We ran PBEsol on orthorhombic Si2GeO6 (C222) (+2.4% biaxial strain in the (100) plane) and found that its calculated direct gap Eg,dir is 4.166 eV. We ran PET-OMat-S (machine-learned potential) on tetragonal GaInN2 (P-4m2) and found that its mean atomic volume is 13.8 Å^3/atom. Experimentally, CeB6 (Pm-3m) has a volume of 10.14 Å³/atom (298 K, diffraction). We ran PBEsol on cubic CeB6 (Pm-3m) and found that its mean atomic volume is 9.8 Å^3/atom. When a two-dimensional crystal of CrVCl6 is calculated with PBE, the magnetic moment per atom is 0.62 μ_B/atom.